Simulation summary

BaFe2Te3 in Pm by r2SCAN+rVV10 => volume 30 Å³/atom
ZnBe4O5 in P21 by DFT-r2SCAN => formation energy -2.7 eV/atom
AcRu2Ge2 in I4/mmm by DFT-r2SCAN => volume 20 Å³/atom
KNbS2 in P63/mmc by DFT-r2SCAN => calculated band gap 0.8 eV
CuAl2AsSe2 in I-4m2 by DFT-r2SCAN => volume 22 Å³/atom
Re2MnNiSi2 in Ama2 by DFT-r2SCAN => bulk modulus 304 GPa
Ba2YGaTe5 in P-1 by DFT-HSE06 => calculated least direct gap 2.11 eV; vs measured: Ba2YGaTe5 (Cmc21): band gap 1.08 eV (powder, diffuse reflectance)
KYbO2 in I-42d by DFT-PBEsol => energy to lift an f electron into the empty bands, in the Hubbard-I limit 7.3 eV
MnZn2As2 in P-3m1 by r2SCAN+rVV10 => largest atomic moment 4.39 μB, magnetisation 0.00 T, lead of parallel spins over the best other order -33 meV per magnetic atom
CsTl2LaO5 in P4/mmm by DFT-r2SCAN (remark: the crystal is unstable) => energy to give off O2 1.87 eV per molecule
ZnAlPSe in Pmc21, start: r²SCAN by GW (G0W0 from r2SCAN) => calculated band gap 3.5 eV
NbSn4 in P4/mmm by DFT-r2SCAN => net magnetic moment 0.0 μB/atom